DFT results

Formula, Space group, Case, Method, Remark, Result, experiment
Cd4ZnSeTe4, I-4m2, "In substituting for Cd (next to 4 Te), 1 in 20", LDA, doubtful: it includes the strain energy of another functional's geometry, ΔE_sub 0.78 eV, -
YSc5N6, "P2/m, monoclinic", -, LDA, doubtful: it includes the strain energy of another functional's geometry, heat of formation -2.25 eV/atom, -
CaMg2Al2N4, Cm, -, r2SCAN, -, heat of formation -1.28 eV/atom, -
InAl4N5, I-4, "(100) surface, 3.5 Å film", HSE06, -, calculated VBM–CBM gap 1.39 eV, "Al0.8In0.2N (alloy, P63mc): band gap = 4.44 eV (film, in the basal plane, 300 K, spectroscopic ellipsometry)"
CaMg2AsSb, "P3m1, trigonal", -, DSH, -, calculated largest energy gap near the Fermi level 1.603 eV; calculated occupied-unoccupied gap 1.603 eV, -
TiMn2Ga5, I4/mmm, "(100) surface, 3.8 Å film", HSE06, -, calculated VBM–CBM gap 0.00 eV, -
Zr6BiSb2O6, Fmmm, -, MACE-MPA-0 (machine-learned potential), -, bulk modulus B0 105 GPa, -
CoO8Cl2, "R-3, rhombohedral", "isolated sheet, N = 2 layers", HISS, doubtful, average electron effective mass 9.29 m_0, -
Hf2VS4Se2, "P-3m1, trigonal", "neutral Va_V defect, 36-atom host supercell, chemical potentials taken from the elemental phases", HSE06+D3(BJ), doubtful: it includes the strain energy of another functional's geometry, E_form 5.03 eV, -
NbW2AlN4, "Pm, monoclinic", "neutral Vac_N defect (site 2 of 4), 32-atom host supercell, chemical potentials taken from the elemental phases", HSE06, doubtful: it includes the strain energy of another functional's geometry, E_form 1.43 eV, -
Au6CuInSn8, "P-3m1, trigonal", "Al_Sn defect (site 2 of 4), substitution level 1/24", PBEsol, -, ΔE_sub -0.08 eV, -
SrLaCuSe3, "P2_1/m, monoclinic", "(010) face, thickness t = 10.3 Å", optB88-vdW, -, electron affinity 3.76 eV, -
Ag3ZnAl6, "P-3m1, trigonal", "(10-10) face, thickness t = 10.2 Å", PBEsol, -, surface energy γ 0.94 J/m2, -
SrCuSn2, -, "thin (001)-oriented layer, approximately 9 Å thick", PBEsol, -, calculated VBM–CBM gap 0.00 eV, -
RhCu2, "P-3m1, trigonal", "Co_Rh defect, substitution level 1/9", r2SCAN+rVV10, -, ΔE_sub -0.01 eV, -
Y3In3ZrTe8, "R-3m, rhombohedral", "neutral Te_Y defect, 30-atom host supercell, chemical potentials taken from the elemental phases", MACE-MPA-0 (machine-learned potential), -, E_form 4.23 eV, -
BiTeS, C2/m, -, PBEsol, -, atomic volume 29.5 Å^3/atom, -
Hg2Zn3Se2Te3, "Cm, monoclinic", "neutral Te_i defect, 30-atom host supercell, chemical potentials taken from the elemental phases", r2SCAN+D3(BJ), doubtful: it includes the strain energy of another functional's geometry, E_form 1.95 eV, -
YCu2O4, "I4_1/a, tetragonal", -, MACE-MPA-0 (machine-learned potential), -, C44 50.46 GPa; ω_max(Γ) of the simulation cell 560.9 1/cm; Poisson's ratio (Hill) 0.340; longitudinal sound velocity vl (polycrystalline) 6.095 km s⁻¹; S-wave velocity of the polycrystalline material 3.000 km s⁻¹; Debye characteristic temperature from elastic data 447.5 K, -
SrMg2As2, "P-3m1, trigonal", -, BEEF-vdW, -, heat of formation -0.96 eV/atom, -
BaSr3Pd4Te4, "C2, monoclinic", -, PBEsol, doubtful: the gap is so narrow that the bands may be crossed or inverted, calculated VBM–CBM gap 0.08 eV, -
ordered Sn0.5Ge0.5Se, "P2_1/c, monoclinic", "isolated sheet, N = 2 layers", HISS, -, calculated lowest direct bandgap 2.030 eV; hole effective mass (harmonic mean over directions) 0.272 m_0, -
HT-TiPtGe, Pnma, "(010) surface, 3.9 Å film", r2SCAN, -, avg. NN distance rNN 2.523 Å; film thickness measured between the outermost atomic centers 2.778 Å; minimum atomic pair distance r_min 2.504 Å, -
Rh3Ni, "Pm-3m, cubic", -, PBEsol, -, average DOS within approximately ±0.2 eV of the Fermi level 1.436 states/eV per atom; spin polarisation near the Fermi level -2.27 %; Hill shear modulus 142.4 GPa; polycrystalline Young's modulus (Hill) 363.3 GPa; C11 405.7 GPa; C12 201.8 GPa, -
In5GaP2As4, "P3m1, trigonal", "neutral In_P defect (next to 4 In), 36-atom supercell", AM05, "doubtful: the moment doesn't fit the electron count, so bands are partly filled on this k-mesh", total spin magnetic moment of the cell 0.667 μB; highest spin moment of any atom 0.098 μB, -
MgFeNi2C, P4/mmm, -, rev-vdW-DF2, -, magnetic moment 0.02 μ_B/atom, -
BeHg3Te2S2, "Amm2, orthorhombic", -, PBEsol, -, ω_max(Γ) of the simulation cell 436.8 1/cm, -
CaMgP2Se6, -, "neutral Mg-on-P antisite in a sheet, 30-atom cell", LDA, doubtful, E_vac − EF 6.06 eV, -
VMoNbS6, -, "neutral S vacancy (next to 1 Mo and 2 Nb) in a sheet, 27-atom cell", PBEsol, -, average DOS within approximately ±0.4 eV of the Fermi level 0.528 states/eV per atom, -
L12 Pt3In, -, "W_In defect, substitution level 1/8", HSE06, -, average DOS within approximately ±0.4 eV of the Fermi level 0.455 states/eV per atom, -
In2Ga4Te3S3, "Cm, monoclinic", "isolated sheet, 1L", r2SCAN+D3(BJ), -, heat of formation -0.49 eV/atom, -
alpha-polonium, -, "(001) face, thickness t = 9.9 Å", r2SCAN, -, surface energy γ 0.19 J/m2, -